Simulation summary

PtNi (space group R-3m), spins ferromagnetic; DFT (LDA); net magnetic moment μ: 0.42 μB per atom; vs observed: Ni0.5Pt0.5 (alloy, Fm-3m): saturation moment per atom = 0.22 μB (average moment per atom)
C5H5I3GaN (space group #14); HSE06+D3(BJ); computed direct gap Eg,dir: 4.019 eV; direction-averaged hole mass mh (harmonic mean): 3.024 m0
LuIrAl (space group #189); DFT-HSE06 (remark: doubtful: it includes the strain energy of another functional's geometry); formation energy per atom: -1.03 eV atom⁻¹
Na2BaMnP2O8 (space group P-3m1); DFT-HSE06; maximum local spin moment: 4.613 Bohr magnetons
SnAl2C (space group #166), in the GaAl2C lattice; HISS; computed band gap Eg: 0.00 eV
MgPo (space group #216); LDA (VWN); average electron effective mass: 0.08 m0
CuAgSbO3 (space group #7), pressurized to 10 GPa; DFT-HSE06; computed band gap Eg: 2.57 eV
Al4GaNP4 (space group #44), -2% uniaxial deformation along [001]; PBEsol+D3(BJ); direction-averaged hole mass mh (harmonic mean): 0.459 m0
Ca2Co6As5 (space group #139); DFT-PBE; length of lattice vector a: 3.913 Å; c-axis lattice parameter: 26.54 Å
WCo4 (space group I4/m); r2SCAN+rVV10; electronic density of states near the Fermi level (within about 0.2 eV): 0.737 states/eV per atom; spin polarisation in the vicinity of the Fermi level: -67.20 %; maximum local spin moment: 1.473 Bohr magnetons
Na2AuCoO4 (space group Pm), +1% biaxial strain in the (100) plane; DFT-PBEsol; maximum first-shell bond length around sodium: 2.607 Å; strain perpendicular to the (100) plane: -0.196 %
C14H14N4O4 (space group P-1), at 1 GPa; GLLB-SC (remark: doubtful); average electron effective mass: 3.16 m0
PbTeWO6 (space group P3); DFT-r2SCAN; formation energy per atom: -1.72 eV atom⁻¹
3R-AgInO2, under biaxial strain of -3% in the (11-20) plane, other dimensions fixed; GAM; E(ε) − E(0): 25.90 meV per atom; direction-averaged in-plane stress σip (positive for tension): -9.139 GPa
KReBr6 (space group #148), -3% (0001) biaxial strain; DFT-r2SCAN; electronic density of states near the Fermi level (within about 0.2 eV): 0.537 states/eV per atom; spin polarisation in the vicinity of the Fermi level: 99.99 %; maximum local spin moment: 1.791 Bohr magnetons; E(ε) − E(0): 5.543 meV per atom; direction-averaged in-plane stress σip (positive for tension): -0.851 GPa
BaSrGe2Se4 (space group #10); optB88-vdW; computed band gap Eg: 1.26 eV
Hf2MoPt (space group #123); DFT-r2SCAN; formation energy per atom: -0.67 eV atom⁻¹
KBaAs (space group #216); PET-MAD-S 1.6+D3(BJ) (machine-learned potential); polycrystalline longitudinal sound velocity: 3.294 km/s; polycrystalline shear wave velocity: 1.747 km/s; ΘD (elastic): 171.6 K
PtS (space group #131), +0.75% (001) biaxial strain; rSCAN; computed band gap Eg: 0.72 eV; vs observed: PtS (tetragonal, B17, P42/mmc): band gap = 0.64 eV (polycrystal, thermal gap, p-type)
anatase TiO2, [100] axis strained by -1.5%, remaining dimensions unchanged; DFT-HSE06; strong-absorption edge at α = 10 × 10⁴ cm⁻¹: 4.285 eV; refractive index at 589 nm: 2.260; absorption index k at 589 nm: 0.000; refractive index at 193 nm: 2.132; vs observed: unstrained TiO2 (anatase, I41/amd): refractive index = 2.52
MnCdS2 (space group P-4m2), on the lattice of MnCoS2; DFT-HSE06; maximum local spin moment: 4.238 Bohr magnetons
FePd8Cu2 (space group #12); DFT-PBEsol; shortest Fe–X distance (X in the first shell): 2.659 Å; maximum first-shell bond length around iron: 2.708 Å
La2PtNi (space group #26); DFT-PBEsol; cell volume per atom: 23.1 Å^3/atom
Ge6Si5C5 (space group #8); DFT-PBEsol; electronic density of states near the Fermi level (within about 0.4 eV): 0.233 states/eV per atom
FeTi2Ge2 (space group #127); WC; electronic density of states near the Fermi level (within about 0.2 eV): 0.605 states/eV per atom; spin polarisation in the vicinity of the Fermi level: 1.31 %; maximum local spin moment: 1.194 Bohr magnetons
wurtzite HgTe (space group P63mc); TM; ΔE relative to P42/mnm: -43.45 meV per atom
VCrB4 (space group #51); MACE-MPA-0 (machine-learned potential); cell volume per atom: 7.7 Å^3/atom
MgHfTiO5 (space group #36), +2.4% (001) biaxial strain; MACE-MPA-0 (machine-learned potential); E(ε) − E(0): 13.65 meV per atom; direction-averaged in-plane stress σip (positive for tension): 6.953 GPa
MgMnO2 (space group P21/m); DFT-PBEsol (remark: doubtful); direction-averaged hole mass mh (harmonic mean): 5.764 m0
Ta3MoCo3Al (space group #187); PET-OMat-S (machine-learned potential) (remark: without LO-TO splitting); highest optical phonon frequency at Γ: 322 cm^-1
Mo2ReS4Se2 (space group Cm), at 1 GPa; r2SCAN+D3(BJ); maximum first-shell bond length around molybdenum: 2.526 Å; volume strain εV: -2.421 %
ordered Mo1.5W1.5Si (space group #155), +2% (0001) biaxial strain; LAK; electronic density of states near the Fermi level (within about 0.2 eV): 0.439 states/eV per atom